- Ge2 Mn1 Sc1 (Pbam): DFT-r2SCAN maximum local magnetic moment 3.23 Bohr magnetons, saturation magnetisation μ_0M_s 0.00 T, magnitude of the spin polarisation P at the Fermi energy 0.00 %, min(E$_{non}$-FM) − E$_{FM}$ -31.7 meV per magnetic atom
- Fe13 O30 Ti7 (P1): DFT-r2SCAN maximum local magnetic moment 3.73 Bohr magnetons, saturation magnetisation μ_0M_s 0.10 T, min(E$_{non}$-FM) − E$_{FM}$ -86 meV per magnetic atom
- mu-Ta$_7$Fe$_6$: DFT-r2SCAN maximum local magnetic moment 2.29 Bohr magnetons, saturation magnetisation μ_0M_s 0.00 T, magnitude of the spin polarisation P at the Fermi energy 0.00 %, min(E$_{non}$-FM) − E$_{FM}$ -43 meV per magnetic atom
- Ba2 Mo1 Np1 O6 (I4/m): r2SCAN+U maximum local magnetic moment 1.77 Bohr magnetons, saturation magnetisation μ_0M_s 0.00 T, min(E$_{non}$-FM) − E$_{FM}$ -9 meV per magnetic atom
- Sr2CuF6 (Cmce): r2SCAN+U (remark: the magnetic order is undecided) maximum local magnetic moment 0.79 Bohr magnetons, saturation magnetisation μ_0M_s 0.10 T, min(E$_{non}$-FM) − E$_{FM}$ 0.0 meV per magnetic atom
- Co1 Sc2 (I4/mcm): DFT-r2SCAN maximum local magnetic moment 0.89 Bohr magnetons, saturation magnetisation μ_0M_s 0.00 T, magnitude of the spin polarisation P at the Fermi energy 0.00 %
- ScMnGe (P-62m): DFT-r2SCAN maximum local magnetic moment 3.55 Bohr magnetons, saturation magnetisation μ_0M_s 0.00 T, magnitude of the spin polarisation P at the Fermi energy 0.00 %, min(E$_{non}$-FM) − E$_{FM}$ -54 meV per magnetic atom
- Al2VO5 (Cmcm): r2SCAN+U (remark: the magnetic order is undecided) maximum local magnetic moment 0.79 Bohr magnetons, saturation magnetisation μ_0M_s 0.15 T, min(E$_{non}$-FM) − E$_{FM}$ 0.0 meV per magnetic atom
- Ba2Ru3O10 (C2/m): DFT-r2SCAN maximum local magnetic moment 1.44 Bohr magnetons, saturation magnetisation μ_0M_s 0.00 T, min(E$_{non}$-FM) − E$_{FM}$ -90 meV per magnetic atom
- Cu5 O10 P2 (P-1): r2SCAN+U+rVV10 maximum local magnetic moment 0.70 Bohr magnetons, saturation magnetisation μ_0M_s 0.00 T, min(E$_{non}$-FM) − E$_{FM}$ -15 meV per magnetic atom
- Mn1 Sb1 Ti1 (P4/nmm): DFT-r2SCAN maximum local magnetic moment 3.53 Bohr magnetons, saturation magnetisation μ_0M_s 0.00 T, magnitude of the spin polarisation P at the Fermi energy 0.00 %, min(E$_{non}$-FM) − E$_{FM}$ -22 meV per magnetic atom
- Ca1 O6 V3 (P2$_1$/c): r2SCAN+U maximum local magnetic moment 1.49 Bohr magnetons, saturation magnetisation μ_0M_s 0.54 T, min(E$_{non}$-FM) − E$_{FM}$ 5 meV per magnetic atom
- Mg2 O9 V4 (C2/c): r2SCAN+U maximum local magnetic moment 1.45 Bohr magnetons, saturation magnetisation μ_0M_s 0.00 T, min(E$_{non}$-FM) − E$_{FM}$ -2.2 meV per magnetic atom
- Sr2CoSi2O7 (C2/c): r2SCAN+U maximum local magnetic moment 2.50 Bohr magnetons, saturation magnetisation μ_0M_s 0.00 T, min(E$_{non}$-FM) − E$_{FM}$ -3 meV per magnetic atom [experiment: Sr2CoSi2O7 (P-421m): ordered moment 2.94 μB (single crystal, for Co, 2.3 K, single-crystal neutron diffraction), saturation moment per atom 0.2917 μB (single crystal, in a saturating field, 2 K, high-field magnetization up to 32 T)]
- Cu2 I4 Mn1 (I-42m): HSEsol maximum local magnetic moment 4.49 Bohr magnetons, saturation magnetisation μ_0M_s 0.00 T, min(E$_{non}$-FM) − E$_{FM}$ -1 meV per magnetic atom
- Th2S3-type dititanium trioxide (Pnma): r2SCAN+U maximum local magnetic moment 0.52 Bohr magnetons, saturation magnetisation μ_0M_s 0.00 T